{"compound": "Mn3Ta2O8", "space_group": "I4_1/a", "system": "using the r2SCAN+U-optimized structure", "method": "PBEsol with its own U and V", "μ_spin(Mn) [μ_B]": 4.30}
{"compound": "TbMnO3", "space_group": "Pnma", "method": "r2SCAN+D4", "remark": "4f moments left out", "μ_spin(Mn) [μ_B]": 3.23, "measured": "ordered moment = 3.95 μB (for Mn, the largest moment in an elliptical cycloid, at 12 K, by neutron diffraction, on a powder)"}
{"compound": "L12 Mn3Ir", "space_group": "Pm-3m", "method": "vdW-DF-cx", "μ_spin(Mn) [μ_B]": 2.45, "measured": "ordered moment = 2.6 μB (L12 (AuCu3 type), for Mn)"}
{"compound": "Pb2MnO4", "space_group": "P-42_1c", "method": "PBE", "μ_spin(Mn) [μ_B]": 2.36}